According to SevenNet-0 (machine-learned potential), NiSi (Pmmn) (+2.4% biaxial strain in the (010) plane) (remark: doubtful: it relaxed to a cell whose proportions differ from the given one's by over 8%) has a cell volume per atom of 11.7 Å³ per atom. Experimentally, unstrained NiSi (Pnma) has a volume of 12.09 Å³/atom (diffraction).
According to r²SCAN, CuZr (Cm, no. 8) has a cell volume per atom of 17.4 Å³ per atom.
At the LDA level, Sc2Ge3Te6 (R3m) (+1% biaxial strain in the (0001) plane) shows a cell volume per atom of 27.1 Å³ per atom.
At the MACE-MPA-0 (machine-learned potential) level, In3Cu5O4 (Cm) shows a cell volume per atom of 16.4 Å³ per atom.
At the GGA-PBEsol level, GeMg₂O₆Sn (R3, no. 146) shows a cell volume per atom of 10.5 Å³ per atom.
According to GGA-PBE, Ge₂MgO₅ (Cmcm, no. 63) has a cell volume per atom of 11.0 Å³ per atom.
According to GGA-PBE, wurtzite AsIn (P6₃mc, no. 186) has a cell volume per atom of 29.6 Å³ per atom. As measured, AsIn (F-43m) has a volume of 27.79 Å³/atom (diffraction).
According to r²SCAN, Nb4TaVC2N4 (Cm) (+1% uniaxial strain along [100]) has a cell volume per atom of 10.8 Å³ per atom.
At the PBE+D3(BJ) level, Br₆GePb (P312, no. 149) shows a cell volume per atom of 34.7 Å³ per atom.
At the SevenNet-0 (machine-learned potential) level, C₃Nb₄Si MAX phase shows a cell volume per atom of 12.8 Å³ per atom.
At the r²SCAN+rVV10 level, C₆Cu (P6/mmm, no. 191) shows a cell volume per atom of 8.7 Å³ per atom.
According to MACE-MPA-0 (machine-learned potential), ordered Sn₀.₅Si₀.₅O₂ (Pc, no. 7) has a cell volume per atom of 16.3 Å³ per atom.
According to PET-OMat-S (machine-learned potential), AgCo₂Cu₂ (R3̄m, no. 166) (+1.2% biaxial strain parallel to (0001)) has a cell volume per atom of 12.9 Å³ per atom.
According to PET-OMat-S (machine-learned potential), Ag₂C₄N₄S₄Zn (C2/c, no. 15) (-0.75% axial strain in the [100] direction) has a cell volume per atom of 22.5 Å³ per atom. In the lab, unstrained Ag2C4N4S4Zn (C2/c) shows a volume of 19.50 Å³/atom (178 K, diffraction).
According to PBE+D3, InTe (P6₃/mmc, no. 194) has a cell volume per atom of 36.1 Å³ per atom. When InTe (Fm-3m) is measured, the volume is 29.22 Å³/atom (diffraction).
According to GFN1-xTB (tight binding), C (R3̄m, no. 166) (+0.5% axial strain in the [112̄0] direction) has a cell volume per atom of 8.6 Å³ per atom. When unstrained C (Fd-3m) is measured, the volume is 5.67 Å³/atom (diffraction).
According to GGA-PBEsol, ordered GaP₀.₈As₀.₂ (R3m, no. 160) has a cell volume per atom of 20.6 Å³ per atom.
According to MACE-MPA-0 (machine-learned potential), GdLiOS (P4/nmm, no. 129) (-0.5% biaxial strain parallel to (001)) has a cell volume per atom of 16.3 Å³ per atom.
At the r²SCAN+rVV10 level, 1T-Cl₂Fe shows a cell volume per atom of 20.4 Å³ per atom. In the lab, Cl2Fe (R-3m) shows a volume of 21.91 Å³/atom (diffraction).
At the MACE-MPA-0 (machine-learned potential) level, CN₂Ta₃ (Amm2, no. 38) (-1% biaxial strain parallel to (001)) shows a cell volume per atom of 11.5 Å³ per atom.
At the PET-MAD-S 1.6 (machine-learned potential) level, quartz (O₂Si) (P3₂21, no. 154) (+1.2% biaxial strain parallel to (0001)) shows a cell volume per atom of 12.9 Å³ per atom. As measured, unstrained O2Si (P3221) has a volume of 12.57 Å³/atom (diffraction).
According to GGA-PBEsol, ordered Hf₀.₅Zr₀.₅O₂ (Pc, no. 7) (at 2.5 GPa) has a cell volume per atom of 11.3 Å³ per atom.
At the PET-OMat-S (machine-learned potential) level, Nb3WO8 (Immm) (at 20 GPa) shows a cell volume per atom of 11.4 Å³ per atom.
According to optB88-vdW, MgO₂Sn (P4mm, no. 99) has a cell volume per atom of 17.7 Å³ per atom.